At the PET-OMat-S (machine-learned potential) level, tetragonal Sn2V5Zr (P-4m2) (remark: without LO-TO splitting) shows a top optical phonon of 281 cm⁻¹.
At the PBEsol+D3(BJ) level, trigonal Ga5InSb6 (P3m1) (remark: doubtful: it includes the strain energy of another functional's geometry) shows an energy of formation of -0.05 eV per atom.
At the LDA level, orthorhombic Cu3SbTe2S2 (Cmm2) shows a volume of 22.3 Å³ per atom.
According to PBEsol, NiAs-type niobium monosulfide (uniaxial strain ε = -1% along [1-100]) has a density of states within about 0.2 eV of the Fermi level of 0.650 states/eV per atom, a mean Fermi velocity of 5.241 10⁵ m/s, an energy relative to the unstrained cell of 0.756 meV/atom and a uniaxial stress, positive in tension of -1.750 GPa.
According to HISS, Fr4Na4Te3Se (I4mm) (+3% uniaxial strain along [110]) has a volume of 40.5 Å³ per atom.
According to rev-vdW-DF2, tetragonal Ti2Ge (I4/mcm) (remark: without LO-TO splitting) has a top optical phonon of 341 cm⁻¹.
According to evGW@r2SCAN, BaSrScNbO6 (Cm) has a calculated band gap of 5.31 eV.
At the PBEsol+D3(BJ)-ATM level, cubic K2CsP (Fm-3m) shows a volume of 30.1 Å³ per atom.
At the OFR2 level, TaNb2N3 (P-62c) shows a volume of 11.3 Å³ per atom.
According to r2SCAN+D3(BJ), trigonal Nb2TiPtS8 (P3m1) ((0001)-plane biaxial strain: -1.2%) has a strain normal to the (0001) plane of 0.811 %.
At the PBEsol level, orthorhombic Pt3TiZr2GeSi2 (Imm2) (shear strain of +1.5% between the [010] and [001] directions) shows a lowest optical phonon at the zone centre (negative if imaginary) of 93.93 cm⁻¹, a mean electronic relative permittivity of 17.33 and a long-wavelength refractive index (mean over directions) of 4.163.
According to optB88-vdW, rhombohedral NiRu3Hf2 (R-3m) (remark: doubtful: it includes the strain energy of another functional's geometry) has an energy of formation of -0.39 eV per atom.
According to PBEsol, monoclinic ordered In0.5Al0.5BN2 (Pm) has a static permittivity of 14.1.
At the r2SCAN level, rhombohedral Y2CS (R3m) ((11-20) in-plane biaxial strain of -2.25%, no out-of-plane cell relaxation) shows an energy relative to the unstrained cell of 17.43 meV/atom and a mean in-plane stress, positive in tension of -6.713 GPa.
At the EAM (force field) level, cubic PtPdTi6 (Pm-3) shows a transverse speed of sound in a polycrystal of 1.933 km/s and an elastic Debye temperature of 251.8 K.
At the HSE06 level, monoclinic Cd2BaCs2O4 (C2/m) shows a calculated smallest direct gap of 2.861 eV.
According to r2SCAN, monoclinic Al4N3P (Pm) ((001)-plane biaxial strain: +3%) has a lowest optical phonon at the zone centre (negative if imaginary) of 177.5 cm⁻¹.
At the PBEsol level, Sr2OI2 (Ibam) (+2% biaxial strain in the (100) plane, other dimensions held) (remark: without LO-TO splitting) shows a top optical phonon of 433 cm⁻¹.
According to GFN1-xTB (tight binding), tetragonal MgPb3Se4 (P4/mmm) has a bulk modulus of 82 GPa.
According to r2SCAN, LuTaO4 (P2/c) (+1.6% uniaxial strain along [010]) has a volume of 12.0 Å³ per atom. In experiments on unstrained LuTaO4 (P2/c), the volume is 11.92 Å³/atom (diffraction).
According to PBEsol, rhombohedral Zn2CdBeSe4 (R3m) has a lowest optical phonon at the zone centre (negative if imaginary) of 32.89 cm⁻¹.
At the PBEsol level, trigonal W2Nb3TaC3 (P3m1) shows an energy of formation of -0.44 eV per atom.
According to PBEsol, Ba2ZnSi (R3m) (on the lattice of Ba2AuSi) (remark: doubtful) has a resistivity from phonons at 300 K (in the basal plane) of 95.42 μΩ cm, a resistivity from phonons at 300 K (along c) of 127.3 μΩ cm, an electron-phonon coupling constant λ of 0.460 and an electrons' mean free path at 300 K of 4.168 nm.
According to r2SCAN+rVV10, rhombohedral GaCuCaBa (R3m) has a density of states within about 0.2 eV of the Fermi level of 0.725 states/eV per atom and a mean Fermi velocity of 3.272 10⁵ m/s.
At the PBEsol level, tetragonal GePtO4 (I41md) shows a volume of 10.1 Å³ per atom.
According to WC, hexagonal niobium diboride has a density of states within about 0.2 eV of the Fermi level of 0.346 states/eV per atom and a mean Fermi velocity of 8.161 10⁵ m/s.
According to PET-OMat-S (machine-learned potential), Sr2AgAuO4 (C2/m) (-0.5% biaxial strain in the (100) plane) (remark: without LO-TO splitting) has a top optical phonon of 538 cm⁻¹.
According to r2SCAN, rhombohedral ordered Hg0.6Zn0.4Se (R3m) (remark: without LO-TO splitting) has a top optical phonon of 222 cm⁻¹.
According to LDA, Hf2SiN (P63/mmc) has a calculated band gap of 0.00 eV.
At the SevenNet-0 (machine-learned potential) level, LiCa4B3N6 (Im-3m) shows a lowest optical phonon at the zone centre (negative if imaginary) of 110.0 cm⁻¹.
According to r2SCAN, TaS (R-3m) (remark: without LO-TO splitting) has a top optical phonon of 177 cm⁻¹.
According to r2SCAN, cubic GaY3N (Pm-3m) (uniaxial strain ε = -0.8% along [001]) has a calculated band gap of 0.00 eV.